Task: estimate the PBE result for La4O4SeS (space group C2/m).
Answer: atomic volume 20.4 Å3/atom

Experimentally, K2AgVSe4 (Fddd) has a volume of 28.67 Å³/atom (diffraction).
Q: What does r2SCAN+rVV10 give for K2AgVSe4 (space group Fddd)?
A: The atomic volume is 28.6 Å3/atom.

Q: What does r2SCAN give for AlP2O5N (space group F222)?
A: The atomic volume is 19.9 Å3/atom.

Q: What does HSE06 give for Ag6 Cs12 F19 (space group P1, no. 1)?
A: The atomic volume is 24.3 Å3/atom.

Q: What does r2SCAN+rVV10 give for PdReCl6 (space group P21/c)?
A: The atomic volume is 23.5 Å3/atom.

In experiments on MgCO3 (R-3c), the volume is 9.31 Å³/atom (diffraction).
Task: estimate the r2SCAN result for magnesite (MgCO₃).
Answer: atomic volume 9.2 Å3/atom

Task: estimate the r2SCAN result for Fe3 O8 Sr2 (space group P1̄, no. 2).
Answer: atomic volume 12.4 Å3/atom

Q: What does r2SCAN give for Cs1 Te3 Ti2 (space group Cmcm, no. 63)?
A: The atomic volume is 37.9 Å3/atom.

Task: estimate the r2SCAN result for TlNiCl3 (space group P63/mmc).
Answer: atomic volume 23.9 Å3/atom

Q: What does r2SCAN+U give for Cu1 F6 Na1 Ni1 (space group R3, no. 146)?
A: The atomic volume is 11.9 Å3/atom.

Task: estimate the r2SCAN+U+rVV10 result for Cl7 Cs1 W2 (space group I4/mmm, no. 139).
Answer: atomic volume 24.8 Å3/atom

As measured, B4 Ce1 Re1 (Pbam) has a volume of 10.56 Å³/atom (diffraction).
Q: What does r2SCAN give for B4 Ce1 Re1 (space group Pbam, no. 55)?
A: The atomic volume is 10.7 Å3/atom.

Q: What does r2SCAN give for Au2 Bi1 Cd1 (space group P6̄m2, no. 187)?
A: The atomic volume is 23.6 Å3/atom.

Task: estimate the PBE result for B1 Ir1 Y1 (space group P2₁3, no. 198).
Answer: atomic volume 16.4 Å3/atom

Q: What does r2SCAN give for Cd1 Cr1 K1 O3 (space group P3m1, no. 156)?
A: The atomic volume is 12.7 Å3/atom.

Experiment gives Ag1 Cu1 S1 (Cmcm) a volume of 18.00 Å³/atom (diffraction).
Task: estimate the r2SCANh result for Ag1 Cu1 S1 (space group Cmcm, no. 63).
Answer: atomic volume 19.4 Å3/atom

Q: What does r2SCAN give for Ti₂InN MAX phase?
A: The atomic volume is 14.3 Å3/atom.

Experimentally, O2 Si1 (P3121) has a volume of 12.62 Å³/atom (diffraction).
Task: estimate the PBE result for O2 Si1 (space group I4̄m2, no. 119).
Answer: atomic volume 21.4 Å3/atom

Task: estimate the HSE06+D3 result for Be2 Se4 Ti1 (space group I4̄2m, no. 121).
Answer: atomic volume 21.2 Å3/atom

Task: estimate the r2SCAN+D4 result for Si2N2H3Cl13 (space group P1).
Answer: atomic volume 24.3 Å3/atom

Task: estimate the r2SCAN result for K2Sr2W3O12 (space group P1).
Answer: atomic volume 19.5 Å3/atom

Q: What does PBE give for ordered Sn₀.₅Si₁.₅Te₃ (space group R3̄m, no. 166)?
A: The atomic volume is 59.1 Å3/atom.

Task: estimate the r2SCAN result for Fr2AuBr5 (space group P4/mmm).
Answer: atomic volume 40.2 Å3/atom

Q: What does PBE give for Fe1 Ga2 Zr6 (space group P6̄2m, no. 189)?
A: The atomic volume is 19.9 Å3/atom.

Task: estimate the r2SCAN result for Ir3 S8 (space group R3̄, no. 148).
Answer: atomic volume 16.7 Å3/atom

Measurements on ReTe2Cl12 (R-3) find a volume of 28.20 Å³/atom (diffraction).
Q: What does r2SCAN+rVV10 give for ReTe2Cl12 (space group P-1)?
A: The atomic volume is 26.9 Å3/atom.

Q: What does r2SCAN+rVV10 give for Cs2 Ni1 O3 (space group Cmc2₁, no. 36)?
A: The atomic volume is 21.9 Å3/atom.

Task: estimate the PBE result for ordered YOBr₀.₅Cl₀.₅ (space group Pmma, no. 51).
Answer: atomic volume 22.2 Å3/atom

Q: What does r2SCAN give for B4 Hf1 Re1 (space group Cmmm, no. 65)?
A: The atomic volume is 9.6 Å3/atom.

Task: estimate the r2SCAN result for B1 Fe1 Mn3 Y1 (space group P6/mmm, no. 191).
Answer: atomic volume 14.4 Å3/atom

Experimentally, AlTaO4 (C2/m) has a volume of 11.73 Å³/atom (diffraction).
Q: What does PBE give for AlTaO4 (space group I41/amd)?
A: The atomic volume is 10.8 Å3/atom.

Q: What does r2SCAN give for O5 Rb2 Sr1 W1 (space group Cmcm, no. 63)?
A: The atomic volume is 17.9 Å3/atom.